Computed values

PET-OMat-S (machine-learned potential) run on CrMoN2 (P-3m1) finished: mean atomic volume = 9.3 Å³ per atom
PBEsol run on Nb2RuCu (P4/mmm) finished: mean atomic volume = 15.1 Å³ per atom
PBE+U run on EuFe4Sb12 (Im-3) finished: mean atomic volume = 23.0 Å³ per atom
r2SCAN run on Cd2SO (P4/mmm), -0.5% biaxial strain in the (110) plane finished: mean atomic volume = 16.7 Å³ per atom
PBEsol run on CdSiN2 (P-6m2) finished: mean atomic volume = 12.7 Å³ per atom
MACE-MPA-0 (machine-learned potential) run on Nb2S5 (C2/m) finished: mean atomic volume = 30.5 Å³ per atom
PBEsol run on Pb2SSe (R-3m) finished: mean atomic volume = 27.0 Å³ per atom
MACE-MPA-0+D3(BJ) (machine-learned potential) run on Zn2HfSnO6 (R3), at 8 GPa finished: mean atomic volume = 11.1 Å³ per atom
PW91 run on bismuth oxyselenide (Bi2O2Se) (I4/mmm) finished: mean atomic volume = 19.0 Å³ per atom [experiment: volume = 18.49 Å³/atom (diffraction)]
PET-OMAD-S (machine-learned potential) run on CaFCl (P6_3/mmc), +2% biaxial strain in the (11-20) plane finished: mean atomic volume = 18.0 Å³ per atom [experiment: unstrained CaFCl (P4/nmm): volume = 17.23 Å³/atom (diffraction)]
PBEsol run on TiTaSiGe (Pmm2), -1.6% biaxial strain in the (010) plane finished: mean atomic volume = 15.2 Å³ per atom
PET-MAD-S 1.6 (machine-learned potential) run on SrAl4 (I4/mmm) finished: mean atomic volume = 22.2 Å³ per atom
PBEsol run on CdHgZn2Se4 (P3m1), +3% biaxial strain in the (0001) plane finished: mean atomic volume = 26.4 Å³ per atom
MACE-MPA-0+D3(BJ) (machine-learned potential) run on macedonite (lead titanium oxide), +2.4% biaxial strain in the (001) plane finished: mean atomic volume = 12.9 Å³ per atom [experiment: unstrained PbTiO3 (P4mm): volume = 12.67 Å³/atom (158 K, diffraction)]
PBE run on ScIn3N4 (Pm-3m), -1.5% biaxial strain in the (001) plane finished: mean atomic volume = 12.7 Å³ per atom
WC run on GST-124 (GeSb2Te4) (R-3m), +0.5% biaxial strain in the (0001) plane finished: mean atomic volume = 29.7 Å³ per atom